Simulation summary

| Compound | Symmetry | System | Method | Remark | Result | lab value |
|---|---|---|---|---|---|---|
| NiSnO2Cl2 | Pmm2 | nanosheet, 1-layer | rev-vdW-DF2 | - | ΔEf -1.09 eV per atom | - |
| GeSb2Te4(10-11) surface | R-3m | film thickness 11.0 Å | GGA-PBEsol | doubtful | mean density of states in a window of roughly ±0.2 eV centred on EF 0.247 states/eV per atom | - |
| GaAl3O6 | Cm | neutral aluminum monovacancy (site 3 of 3), 30-atom simulation cell | PBEsol+D3 | - | calculated largest spacing between adjacent energy levels near the Fermi level 3.561 eV; calculated highest occupied to lowest unoccupied eigenvalue gap 0.000 eV | GaAl3O6 (alloy, R-3c): band gap 7.88 eV (film, XPS energy-loss onset) |
| Cu3Al | P21/m | zinc at the aluminum position, 25% Zn-doped | GGA-PBE | - | mean density of states in a window of roughly ±0.4 eV centred on EF 0.257 states/eV per atom | - |
| NaLi5S6 | Amm2 | - | GGA-PBEsol | - | ΔEf -0.91 eV per atom | - |
| PbZnSeTe | R3m | nanosheet, 2-layer stack | LDA | doubtful | valence band maximum below the vacuum level 5.56 eV | - |
| MgZn3F8 | Immm | - | vdW-DF-cx | doubtful: it includes the strain energy of another functional's geometry | ΔEf -2.66 eV per atom | - |
| beta-brass (CuZn) | - | - | PW91 | - | atomic volume 12.6 Å³ per atom | volume 12.77 Å³/atom (diffraction) |
| Al | Fm-3m | (001) surface, 12.1 Å film | LDA | doubtful: it includes the strain energy of another functional's geometry | surface energy 1.12 J/m² | Al (Fm-3m): mean surface energy 1.14 J/m² (in ultra high vacuum or helium) |
| zinc-blende BP | F-43m | (110) surface, 6.4 Å film | GGA-PBEsol | - | surface energy 2.19 J/m² | - |
| Al4TeSeS2 | P3m1 | Ge substituting for Al (site 1 of 4), 1 in 16 | MACE-MPA-0+D3(BJ) (machine-learned potential) | - | energy of substitution 0.97 eV | - |
| W2Mo(001) surface | I4/mmm | film thickness 9.4 Å | GGA-PBEsol | - | average nearest-neighbour interatomic distance 2.646 Å; vertical distance between the film's topmost and bottommost nuclei 7.525 Å; minimum atomic pair distance r_min 2.614 Å | - |